DFT results

Compound	Symmetry	System	Functional	Remark	Result	measured
Hf2SnS5Te	P1	-	r²SCAN+D3(BJ)	-	lattice constant a 6.384 Å; lattice constant b 6.466 Å; lattice constant c 7.189 Å; density 5.668 g/cm³; mean distance to the nearest neighbour 2.560 Å	-
Mg<sub>4</sub>TaNbN<sub>6</sub>	#8	-	HSE06	-	calculated band gap 3.8 eV	-
ordered In<sub>0.75</sub>Al<sub>0.25</sub>P	#160	-	HSE06	-	calculated smallest direct gap 1.849 eV	In0.75Al0.25P (alloy, P63mc): band gap = 2.05 eV (nanostructure, 300 K, cathodoluminescence)
KCuO	#63	-	r²SCAN+D3(BJ)-ATM	-	formation energy -1.1 eV/atom	-
Co4SnSi7	P-43m	-	LDA	-	density of states within about 0.4 eV of the Fermi level 0.342 states/eV per atom; shear modulus (Hill average) 65.03 GPa; Young's modulus (Hill average) 175.0 GPa; highest zone-centre vibration of the computed cell 390.8 cm⁻¹; energy of mixing from CoSi2 and CoSn2 in the Fm-3m structure 81.36 meV/atom; Poisson's ratio (Hill average) 0.345	-
Ba<sub>2</sub>Ag<sub>5</sub>YSe<sub>5</sub>S	#8	-	BEEF-vdW	-	calculated smallest direct gap 1.181 eV	-
Ti2Mn2Ru	R-3m	-	LDA	-	density of states within about 0.2 eV of the Fermi level 1.313 states/eV per atom; spin polarisation near the Fermi level -18.37 %; largest spin moment on one atom 2.488 μB	-
Cd<sub>2</sub>ZnS<sub>2</sub>Te	#156	-	PET-OMat-S (machine-learned potential)	-	volume 27 Å³/atom	-
Na<sub>3</sub>YP<sub>2</sub>O<sub>8</sub>	#12	-	r²SCAN+D3(BJ)-ATM	doubtful	hole mass (harmonic mean over directions) 3.542 m_e	-
ordered TiSi<sub>0.5</sub>Ge<sub>0.5</sub>	#6	-	r2SCAN	-	density 5.320 g/cm³; mean distance to the nearest neighbour 2.507 Å; mean distance from Si to its 9 nearest neighbours 2.611 Å; mean distance from Ge to its 9 nearest neighbours 2.612 Å	-
Sn8GeSi	I-4	-	r2SCAN	-	density of states within about 0.2 eV of the Fermi level 0.013 states/eV per atom	-
wurtzite AlP	P63mc	+1.6% biaxial strain in the (0001) plane, other dimensions held	HSE06	-	calculated smallest direct gap 3.004 eV	unstrained AlP (zincblende, F-43m): smallest direct gap = 3.63 eV (4 K, optical)